Calculated properties

Cd2FeSiO5 (P4/nmm)
functional: PBE+U
E_form: -2.07 eV atom⁻¹

ordered Ga0.5Al0.5As (#8)
functional: GFN1-xTB (tight binding)
volume: 22.8 Å3/atom

B4N3P (#44)
functional: PBE+D3(BJ)
unit-cell parameter a: 2.671 Å
lattice parameter b: 13.36 Å
cell parameter along the c axis: 4.725 Å
crystallographic density Dx: 2.289 g/cc
average nearest-neighbor distance: 1.513 Å

niobium zirconium tantalum sulfide NbZrTaS6 (#156)
functional: DFT-PBE
crystallographic density Dx: 5.698 g/cc
average nearest-neighbor distance: 2.541 Å
unit-cell parameter a: 4.507 Å
cell parameter along the c axis: 9.234 Å
d_avg (S site to first-shell neighbours): 2.824 Å

ZnSiN2 (#166), lattice fixed to that of ZnGeN2
functional: DFT-PBEsol
stiffness matrix element C33: 357.4 GPa
stiffness matrix element C44: 30.36 GPa
Poisson's ratio (Hill): 0.301
longitudinal acoustic velocity (polycrystalline average): 6.858 km s⁻¹
vt (polycrystal): 3.662 km s⁻¹
Debye temperature from elastic constants: 575.5 K

Y2MoN2O2 (#187)
functional: DFT-PBEsol
DOS near EF (about ±0.2 eV): 0.308 states/eV per atom
largest atomic spin magnetic moment: 0.665 μB

Cs (#229)
functional: optB88-vdW
stiffness matrix element C44: 1.83 GPa
Poisson's ratio (Hill): 0.383
lab value: C44 1.48 GPa (bcc, single crystal, 78 K), Poisson's ratio 0.295

cesium thallium fluoride CsTlF2 (#123)
functional: r²SCAN+D3(BJ)
volume: 24.1 Å3/atom

ordered ZrS1.5Se0.5, two-dimensional crystal
functional: rSCAN
EA: 5.36 eV

NiAs-type NiTe, -1.5% biaxial strain in (0001), no Poisson relaxation
functional: DFT (LDA)
DOS near EF (about ±0.2 eV): 0.582 states/eV per atom
E(ε) − E(0): 7.307 meV/atom
mean biaxial stress (tension positive): -4.662 GPa

sodium oxide NaO (#189)
functional: MACE-MPA-0 (machine-learned potential)
volume: 13.3 Å3/atom
lab value: volume 12.40 Å³/atom (diffraction)

intermetallic Mo3Co (#123)
functional: PET-OMat-S (machine-learned potential)
lowest optical-branch frequency at the BZ center (negative for an imaginary mode): 92.87 cm⁻¹

La2ZnSiO6 (#123)
functional: PET-OMat-S (machine-learned potential)
remark: without LO-TO splitting
top zone-centre optical mode: 870 cm⁻¹

InGa2N3 (Cmc21), -0.5% uniaxial strain along [100]
functional: DFT-PBEsol
volume: 12.6 Å3/atom

CoCu2 (I4/mmm)
functional: DFT (LDA)
volume: 10.6 Å3/atom

intermetallic SrAl4 (#139), -1.5% strain applied along the [001] axis
functional: DFT-PBE
volume: 22.2 Å3/atom

Cd2Sb2Te5 (#164), +2.25% strain applied along the [11-20] axis
functional: PET-OMat-S+D3(BJ) (machine-learned potential)
E(ε) − E(0): 2.135 meV/atom
uniaxial stress σ (positive in tension): 1.014 GPa

rock-salt YSb
functional: AM05
Poisson's ratio (Hill): 0.260
longitudinal acoustic velocity (polycrystalline average): 4.421 km s⁻¹
vt (polycrystal): 2.519 km s⁻¹
Debye temperature from elastic constants: 272.3 K

gadolinium gallium aluminum oxide GdGa2AlO6 (#8)
functional: DFT-PBE
remark: doubtful
direction-averaged hole mass mh (harmonic mean): 2.148 m0

tantalum oxide Ta2O5 (#59), (100) biaxial strain, ε = -0.5%
functional: r²SCAN+D3(BJ)
direction-averaged hole mass mh (harmonic mean): 2.218 m0

SrLa2Cu2O6 (I4/mmm), -2% uniaxial strain along [100]
functional: SevenNet-l3i5 (machine-learned potential)
E(ε) − E(0): 3.283 meV/atom
uniaxial stress σ (positive in tension): -3.948 GPa

cadmium mercury sulfide CdHg2S3 (#156)
functional: DFT-PBEsol
crystallographic density Dx: 6.682 g/cc
average nearest-neighbor distance: 2.538 Å
unit-cell parameter a: 4.153 Å
cell parameter along the c axis: 10.15 Å
average distance from the S site to its 4 nearest neighbors: 2.541 Å

intermetallic Co2Pd (#164), (0001) biaxial strain, ε = +1.5%
functional: DFT (LDA)
volume: 11.9 Å3/atom

Ge2Si5C5 (#8), under 16 GPa
functional: DFT-PBE
remark: doubtful: the cell isn't fully relaxed
volume: 11.8 Å3/atom

hafnium vanadium silicide Hf9V4Si (#194)
functional: DFT-PBE
magnetic moment per atom: 0.00 Bohr magnetons per atom

indium aluminum oxide InAlO3 (#8), -1.5% strain applied along the [001] axis
functional: SevenNet-l3i5 (machine-learned potential)
volume: 11.8 Å3/atom

molybdenum arsenide MoAs2 (#139)
functional: PBE+D3(BJ)
E_form: -0.05 eV atom⁻¹

Be2InN2Cl (#187)
functional: DFT-PBE
E_form: -0.31 eV atom⁻¹

Mn2BiCl (P-6m2)
functional: RPBE
volume: 25.3 Å3/atom

B2 CoFe, under 12 GPa
functional: DFT (LDA)
DOS near EF (about ±0.2 eV): 0.933 states/eV per atom
spin polarization P close to the Fermi level: -63.14 %
largest atomic spin magnetic moment: 2.488 μB
lab value: CoFe (Pm-3m) at ambient pressure: ordered moment 2.9 μB (for Fe)

intermetallic TiCo (#166)
functional: DFT-PBE
DOS near EF (about ±0.2 eV): 1.068 states/eV per atom
Fermi-surface average of vF: 3.584 10⁵ m/s
relative total energy (P-6m2 phase taken as zero): -53.87 meV/atom

cadmium lead telluride Cd5Pb3Te8 (#8)
functional: PBE+D3(BJ)
average electron effective mass: 0.23 m0